First-principles data

We ran PBE+D3 on rock-salt CaTe (space group Fm-3m) and found that its bulk modulus K is 41 GPa. As measured, it has a bulk modulus of 42 GPa (NaCl type, mean cation polyhedral modulus, equals crystal's by symmetry).
We ran PBE+D3 on CoF2 (space group P42/mnm) (remark: D3 may have made this false) and found that its bulk modulus K is 107 GPa. Measurements on it find a bulk modulus of 108.7 GPa.
When rock-salt rubidium iodide (space group Fm-3m) is calculated with B3LYP, the bulk modulus K is 9 GPa. Experiment gives RbI (Fm-3m) a bulk modulus of 13.1 GPa (4.2 K).
We ran DFT (LDA) on defect stannite HgIn2Te4 and found that its bulk modulus K is 33 GPa. Measurements on it find a bulk modulus of 29.9 GPa (defect stannite, single crystal, ultrasonic pulse superposition).